First-principles data

Compound, Symmetry, System, experimental value, Functional, Remark, Volume [Å3/atom]
Na₄Fe₃ZnAs₄, Pmm2, +0.5% uniaxial strain parallel to [100], -, PBE, -, 19.0
AuAg₂In, P3m1, -, -, PET-OMat-S (machine-learned potential), -, 19.6
NbWMo₂S₈, Pmm2, -2% uniaxial strain parallel to [010], -, GFN1-xTB (tight binding), -, 16.8
cubic BaZrO₃, Pm3̄m, +1.6% (110) biaxial strain, unstrained BaZrO3 (Pm-3m): volume 14.73 Å³/atom (diffraction), PW91, -, 15.4
TaCo₁₅Al₄, P4/mmm, -, -, PBE, -, 11.5
CSi₃, P3m1, -0.5% uniaxial strain parallel to [0001], -, TPSS, -, 14.7
In₂BiBr, Imm2, +2.25% (001) biaxial strain, -, PET-OMat-S (machine-learned potential), doubtful: it relaxed to a cell whose proportions differ from the given one's by over 8%, 33.2
Mg4As2S, P4/mmm, -, -, PBEsol, -, 21.6
Ba₂ZrNbO₆, P4/mmm, -1% uniaxial strain parallel to [100], -, PBE, -, 14.5
LaBa2NbO6, Amm2, -, LaBa2NbO6 (C2/m): volume 16.10 Å³/atom (diffraction), PBE, -, 18.4
NbW2MoSi8, Cmmm, -3% biaxial strain in the (100) plane, -, r²SCAN, -, 13.0
AlB₂N₃, Cm, at a pressure of 3 GPa, -, rev-vdW-DF2, -, 8.8